{"compound": "(11-20)-oriented ordered Cd0.5Zn0.5S surface", "space_group": "No. 160", "system": "5.9 Å thick film", "method": "PBEsol", "E_surf [J/m2]": 0.47}
{"compound": "VOClBr", "space_group": "No. 44", "system": "ultrathin sheet, N = 2 layers", "method": "PBE+D3(BJ)", "magnetic moment per atom [μB per atom]": 0.25}
{"compound": "ordered Sn0.2Ge0.1Si0.7", "space_group": "No. 8", "method": "r2SCAN+rVV10", "electronic density of states near the Fermi level (within about 0.4 eV) [states/eV per atom]": 0.076}
{"compound": "(0001)-oriented AlCoO3 surface", "space_group": "No. 148", "system": "12.9 Å thick film", "method": "PET-OMat-S (machine-learned potential)", "E_surf [J/m2]": 1.52}
{"compound": "Hf4C3N", "space_group": "No. 221", "system": "neutral N-on-C antisite defect, supercell size: 32 atoms", "method": "PBEsol", "mean outward relaxation of the nearest neighbours around the defect [angstrom]": 0.011, "maximum displacement of a host atom from its unrelaxed position [angstrom]": 0.015}
{"compound": "IrSbS", "space_group": "No. 31", "method": "LDA", "remark": "doubtful", "orientationally averaged electronic relative permittivity ε_r,∞": 16.20, "n_∞ (orientational average)": 4.025}
{"compound": "Sb2Se3", "system": "Ge atom occupying a Sb lattice site (6-fold site) in a sheet, x_Ge = 12.5%", "method": "PW91", "workfunction [eV]": 5.05}
{"compound": "wurtzite CdSe", "space_group": "P63mc", "system": "(10-10) surface, 3.8 Å film", "method": "MS2", "ionization potential [eV]": 5.71, "measured": "CdSe (P63mc): ionisation energy 6.62 eV (photoemission)"}
{"compound": "(11-20)-oriented ordered Hg0.8Zn0.2S surface", "space_group": "No. 160", "system": "6.2 Å thick film", "method": "HSE06+D4", "conduction band minimum below the vacuum level [eV]": 4.38}
{"compound": "(11-20)-oriented Ga3SbAs2 surface", "space_group": "No. 156", "system": "8.4 Å thick film", "method": "PBE", "E_surf [J/m2]": 0.45}
{"compound": "bcc Fe", "space_group": "Im-3m", "system": "(111) surface, 6.6 Å film", "method": "PET-OMat-S (machine-learned potential)", "E_surf [J/m2]": 2.78, "measured": "Fe (Im-3m): mean surface energy 2.1 J/m² (generally measured just below the melting point)"}
{"compound": "ordered Ba0.5Sr0.5TiO3", "space_group": "No. 99", "system": "neutral Ti vacancy (site 1 of 2), 30-atom supercell, referenced to the pure elements", "method": "PBEsol", "formation enthalpy [eV]": 14.96}